Calculations on WZn12 (space group Im-3) with mBEEF yield a DOS near EF (about ±0.4 eV) of 0.281 states/eV per atom. With r2SCAN+rVV10, we obtain for C6 Ge2 Si5 Sn3 (space group P3m1) (+1.6% biaxial strain in the (0001) plane, other dimensions held) a mean distance to the closest neighbouring atom of 2.021 Å and a shortest bond length from Si to its first coordination sphere of 1.864 Å. Calculations on Ag1 Au1 S2 (space group C2/m) (+2.25% biaxial strain in the (010) plane) with r2SCAN+rVV10 yield a DOS near EF (about ±0.2 eV) of 0.078 states/eV per atom, a strain energy per atom of 4.190 meV atom⁻¹ and a mean in-plane stress (negative in compression) of 1.460 GPa. With DFT-PBEsol, we obtain for Be1 Mg1 Mn2 Te4 (space group Cm) (+4.5% uniaxial strain along [010]) a directional harmonic mean hole mass ⟨1/mh*⟩⁻¹ of 1.129 m0, a maximum atom-resolved spin moment of 4.135 μB, a strain energy per atom of 6.560 meV atom⁻¹ and a stress along the uniaxial loading direction (positive for tension) of 1.641 GPa. Calculations on As1 F1 O1 (space group Cc) with r2SCAN+D3(BJ) yield a theoretical band gap of 4.67 eV. With SevenNet-l3i5 (machine-learned potential), we obtain for Co6 Nb1 Ni5 (space group Cmmm) a formation energy per atom of 0.02 eV per atom. With GLLB-SC, we obtain for Mo1 O4 Sr1 (space group I4_1/a) (at 16 GPa) (remark: doubtful) an electron effective mass of 3.95 m0. With MACE-MPA-0 (machine-learned potential), we obtain for Ag2 Hg1 O4 Si1 (space group I-4) (remark: without LO-TO splitting) a highest optical phonon frequency at Γ of 751 cm^-1. With MS-PBEl, we obtain for C12H8Br2AuN4 (space group P-1) (at 7.5 GPa) (remark: doubtful: the average over energy may be far from the value at the Fermi level itself, and can even change the other way) a DOS near EF (about ±0.4 eV) of 0.103 states/eV per atom. With MACE-MPA-0 (machine-learned potential), we obtain for Cd2 Ge1 La2 (space group Cmcm) a formation energy per atom of -0.50 eV per atom. With DFT (LDA), we obtain for Co5 Cu1 Mo2 (space group Amm2) a DOS near EF (about ±0.2 eV) of 0.798 states/eV per atom. With MN15-L, we obtain for BaBe2NiB2O6F2 (space group P-3) a net magnetization of 0.14 μ_B/atom. Calculations on WMoRu5Ir (space group P1) with hybrid DFT (HSE06) (remark: doubtful: it includes the strain energy of another functional's geometry) yield a ΔE relative to the Amm2 configuration of 0.490 meV atom⁻¹. Calculations on Al4 Co1 Ni1 (space group P3m1) with PET-OMat-S (machine-learned potential) yield a bulk modulus of 114 GPa. Calculations on Co2 Ga3 Mg2 (space group C2/m) with DFT (r2SCAN) yield an average distance from the Co site to its 10 nearest neighbors of 2.579 Å. Calculations on Al2 As1 Bi1 H2 Rb2 (space group Pm) (-0.8% uniaxial strain along [010]) with PET-MAD-S 1.6+D3(BJ) (machine-learned potential) yield a strain energy per atom of 0.315 meV atom⁻¹ and a stress along the uniaxial loading direction (positive for tension) of -0.482 GPa. With DFT (r2SCAN), we obtain for Hf2 Nb4 Sc1 Zr1 (space group Cmm2) (Cmm2 order with 0% unlike pairs) a DOS near EF (about ±0.4 eV) of 1.389 states/eV per atom. Calculations on Au2 Ti1 Zn1 (space group P4/mmm) (on the lattice of TiAu2Al) with DFT (r2SCAN) yield a lowest zone-center optical phonon frequency (negative if imaginary) of 66.72 cm^-1. Calculations on Np1 S1 (space group Pm-3m) with DFT-PBEsol yield an atomic volume of 18.4 Å^3/atom. With PET-OMat-S (machine-learned potential), we obtain for Cd5 S3 Te2 (space group Imm2) (remark: without LO-TO splitting) a highest optical phonon frequency at Γ of 273 cm^-1. With mTASK, we obtain for B4 In1 N5 (space group Imm2) an electron effective mass of 0.47 m0. With MACE-MPA-0 (machine-learned potential), we obtain for Au8 Li1 (space group I4/mmm) a formation energy per atom of -0.16 eV per atom. Calculations on As1 Sb1 Zn1 (space group P3m1) (-4.5% biaxial strain in the (0001) plane) with PET-OMAD-S (machine-learned potential) yield a strain energy per atom of 24.92 meV atom⁻¹ and a mean in-plane stress (negative in compression) of -4.282 GPa. Calculations on Co3 Mn2 Si1 (space group P6_3/mmc) with DFT-PBEsol yield an atomic volume of 11.3 Å^3/atom. Calculations on Fe4 Re1 V1 (space group F-43m) with DFT-PBEsol yield a theoretical band gap of 0.00 eV. Calculations on Al5 In1 Rb4 (space group Imm2) (+2% biaxial strain in the (001) plane, other dimensions held) with DFT (r2SCAN) yield a mean distance to the closest neighbouring atom of 3.081 Å, a shortest bond length from In to its first coordination sphere of 2.729 Å and a longest In–neighbour distance in the first coordination sphere of 2.911 Å. Calculations on As1 La1 O3 (space group R3m) with MACE-MPA-0 (machine-learned potential) yield a GH of 8.83 GPa, a VRH Young's modulus of 24.95 GPa, an elastic stiffness coefficient c11 of 95.35 GPa, an elastic stiffness coefficient c12 of 76.12 GPa, an elastic stiffness coefficient c13 of 30.28 GPa and an elastic stiffness coefficient c33 of 40.68 GPa. With TASK, we obtain for Bi1 K4 Na2 Sb1 (space group P-6m2) (-2.4% uniaxial strain along [1-100]) a theoretical band gap of 1.69 eV. With r2SCAN0, we obtain for Ca2 Sn1 Zn1 (space group Fm-3m) an atomic volume of 27.0 Å^3/atom. Calculations on S1 Se1 Sn1 (space group I2_12_12_1) with optB88-vdW (remark: doubtful: it relaxed to a cell whose proportions differ from the given one's by over 8%) yield a theoretical band gap of 1.29 eV. As measured, S1 Se1 Sn1 (alloy, P-3m1) has a band gap of 1.59 eV (nanostructure, diffuse reflectance). Calculations on Pb2 S1 Sn1 Te2 (space group C2/m) with DFT (r2SCAN) yield an a of 7.739 Å, a cell length b of 13.33 Å, a lattice parameter c of 7.737 Å, a mass per unit volume of 7.256 g/cm³, a mean distance to the closest neighbouring atom of 3.051 Å and a β (conventional cell) of 109.8 deg. Calculations on MgZr2Pt9 (space group P4/mmm) (+2% biaxial strain in the (110) plane) with DFT-PBEsol yield an atomic volume of 16.0 Å^3/atom.